Simulation summary

| compound | case | method | mean atomic volume [Å^3/atom] | experiment |
|---|---|---|---|---|
| cubic ZnS | (001) biaxial strain, ε = +1.2% | DFT-PBE | 20.4 | unstrained ZnS (F-43m): volume 19.09 Å³/atom (diffraction) |